Formula  Space group  System  Theory  Cell volume per atom [A^3/atom]  measured
ordered Mg0.25Zn0.75O  P3m1  -  r2SCAN+D3(BJ)-ATM  11.7  -
half-Heusler SnAuMg  F-43m  at 4.5 GPa  PBE  21.7  SnAuMg (F-43m) at ambient pressure: volume = 21.95 Å³/atom (diffraction)
CuPt-ordered In0.5Ga0.5As  -  +1.2% biaxial strain in the (0001) plane  PET-OMat-S (machine-learned potential)  27.3  -
Sn3CdS2Se2  R-3m  -  PET-OMAD-S (machine-learned potential)  23.9  -
InBSb2  R3m  at 2 GPa  PBE  24.4  -
CdZnTe2  P3m1  -0.8% biaxial strain in the (0001) plane  PBEsol  30.4  -
CaTl2Si2  P4mm  -0.5% biaxial strain in the (110) plane  SevenNet-0 (machine-learned potential)  30.5  -
Cd4SSe2Te  P3m1  P3m1 order with 10% unlike pairs  PBEsol  28.8  -
Pd  Fm-3m  -  GFN1-xTB (tight binding)  15.8  volume = 14.75 Å³/atom (diffraction)
Zn4Hg4S3Te5  P3m1  -  PBEsol  27.7  -
ZrSnSSe3  P3m1  -  r2SCAN+D3(BJ)  25.2  -
SrSnO3  Imma  -3% biaxial strain in the (001) plane  rigid-ion Morse (force field)  12.8  unstrained SrSnO3 (Pnma): volume = 13.07 Å³/atom (diffraction)
Mo2Se3Te  P3m1  +0.75% biaxial strain in the (0001) plane  PBE+D3(BJ)  21.0  -
NaCl-type BAs  -  -  GFN1-xTB (tight binding)  11.5  BAs (F-43m): volume = 13.63 Å³/atom (diffraction)
tetragonal Ru2Si3  P-4c2  +0.75% biaxial strain in the (001) plane  PBEsol  13.7  unstrained Ru2Si3 (P-4c2): volume = 13.47 Å³/atom (diffraction)
ordered Cd0.5Zn0.5S  Cm  +1% uniaxial strain along [001]  MACE-MPA-0 (machine-learned potential)  23.1  -